Ba2ScTaO6 (space group Amm2), Cl substituting for O (next to 2 Ta), 1 in 18; HSEsol (remark: doubtful); net magnetic moment of the simulation cell (spin only) 0.000 μB; largest local spin magnetic moment μ_spin 0.000 μB
NiZnGa4 (space group C2/m), (100) surface, 6.7 Å film; GGA-PBEsol; γ_surf 0.94 J m-2
AlCTaTi (space group P-3m1), neutral Ta vacancy, 32-site supercell; r2SCAN meta-GGA; DOS within ~0.4 eV of E_F 0.346 states/eV per atom
WMo2Si6 (space group C222), (001) surface, 6.6 Å film; GGA-PBE (remark: doubtful: it includes the strain energy of another functional's geometry); γ_surf 2.01 J m-2
Au2PdPt (space group P2/m), neutral Au vacancy (next to 6 Au, 2 Pd and 4 Pt), 32-site supercell; GGA-PBE (remark: doubtful); DOS within ~0.4 eV of E_F 0.733 states/eV per atom
As2CsF12K (space group P-1), Si-on-As substitution, 25% Si doping; r2SCAN meta-GGA; net magnetic moment of the simulation cell (spin only) 1 μB; largest local spin magnetic moment μ_spin 0.171 μB
Ga3NAs2 (space group P3m1), (11-20) surface, 3.7 Å film; PBEsol+D3(BJ); electron affinity χ 3.47 eV
α-CaF2, Si-on-Ca substitution, 1 out of 8; HSEsol; calculated largest eigenvalue gap in the neighborhood of the Fermi level 6.042 eV; calculated electronic gap between occupied and empty levels 6.042 eV; vs experiment: undoped CaF2 (Fm-3m): optical gap 11.11 eV (single crystal, synchrotron normal-incidence reflectance)
BiBr6Sb (space group C2), atomically thin sheet, 1 layer thick; HSE06+D3(BJ); ionisation energy 7.35 eV
B2O6PbSn (space group R-3), neutral Pb antisite on the Sn site, 40-site supercell; GGA-PBEsol; average outward relaxation of the first-neighbor shell around the defect 0.092 angstrom; maximum host-atom displacement Δr_max 0.096 angstrom
SiVZr (space group P4/nmm); GGA-PBE; DOS within ~0.4 eV of E_F 0.552 states/eV per atom
CrNNb (space group P4/nmm), Mn-on-Cr substitution, 1 out of 8; MACE-MPA-0 (machine-learned potential); energy of substitution 0.24 eV
Cl3Hf2IP4Zr2, atomically thin sheet; GGA-PBEsol; mean nearest-neighbor separation 2.572 angstrom; distance between the outermost atomic planes 3.350 angstrom; unit cell dimension a 7.448 angstrom; unit-cell edge length b 13.23 angstrom; mean bond length at the Cl site for 3-fold coordination 2.704 angstrom; mean bond length at the I site for 3-fold coordination 3.023 angstrom
MoSiC2 (space group R3m), neutral Mo interstitial, 28-atom cell, from the pure elements; MS2 (remark: doubtful: it includes the strain energy of another functional's geometry); formation energy E_f 2.61 eV
roquesite (CuInS2), (110) face, 7.8 Å slab; GGA-PBE; calculated energy band gap 0.74 eV; vs experiment: bulk CuInS2 (chalcopyrite, I-42d): band gap 1.53 eV (300 K)
orthorhombic MgO3Si perovskite, neutral Si antisite on the Mg site, pure-element reservoirs, 40-atom supercell; MACE-MPA-0 (machine-learned potential); formation energy E_f 4.70 eV
HfTi5N6 (space group P2/m); r2SCAN meta-GGA; DOS within ~0.4 eV of E_F 0.397 states/eV per atom
SnGe4Si (space group P3m1), Sb substituting for Sn, 1 in 4; PET-OMAD-S (machine-learned potential); energy of substitution 0.34 eV
Cu2O (space group R-3m); DFT-LDA; calculated largest eigenvalue gap in the neighborhood of the Fermi level 1.110 eV; calculated electronic gap between occupied and empty levels 1.110 eV; vs experiment: Cu2O (phase not stated): band gap 2.1 eV (298 K, from conductivity slope or optical absorption edge, not stated which)
(001)-oriented NaCl-type SYb surface, 11.3 Å slab; r2SCAN meta-GGA; γ_surf 0.67 J m-2
AlAsGaN (space group P2221); r2SCAN meta-GGA; G_H 60.77 GPa; E_VRH 154.4 GPa; ν_VRH 0.271; empirically estimated Vickers hardness 9.176 GPa; aggregate compressional wave velocity V_P 6.344 km/s; shear sound speed (polycrystalline) 3.558 km/s
(100)-oriented GeO4Sn surface (space group Pmn21), 9.3 Å slab; r2SCAN meta-GGA; electron affinity χ 6.25 eV
Al6N5P (space group Cm), neutral Al vacancy (site 1 of 6), 36-site supercell; r2SCAN meta-GGA; calculated largest eigenvalue gap in the neighborhood of the Fermi level 1.016 eV; calculated electronic gap between occupied and empty levels 0.773 eV
(10-10)-oriented Ce2O6Zr surface (space group P-3m1), 6.6 Å slab; SevenNet-l3i5 (machine-learned potential); γ_surf 1.03 J m-2